Task: estimate the PBEsol result for rhombohedral ZnNi$_5$ [R32].
Answer: cell volume per atom 10.7 Å3/atom

Task: estimate the r²SCAN result for tetragonal CuAlSeS [P$\bar{4}$].
Answer: cell volume per atom 19.9 Å3/atom

Q: What does PBEsol give for tetragonal ScPd$_2$Ni [P4/mmm] (spin-unpolarized)?
A: The cell volume per atom is 14.3 Å3/atom.

Task: estimate the SCAN result for trigonal RbFeO$_6$I [P312] (at a pressure of 5 GPa).
Answer: cell volume per atom 14.5 Å3/atom

Q: What does PBEsol give for PbSi7C3Ge5 [R3m] (at 12 GPa)?
A: The cell volume per atom is 16.1 Å3/atom.

Q: What does HSE06 give for cubic NbRh$_2$ [Fd$\bar{3}$m]?
A: The cell volume per atom is 15.2 Å3/atom.

Q: What does PET-OMAD-S (machine-learned potential) give for rhombohedral KNbO3 [R3m] (-1.5% biaxial strain in the (11-20) plane)?
A: The cell volume per atom is 12.6 Å3/atom.
Experiment gives unstrained KNbO3 (P4mm) a volume of 12.98 Å³/atom (diffraction).

Task: estimate the EAM (force field) result for Co2AgCu [P4mm].
Answer: cell volume per atom 13.1 Å3/atom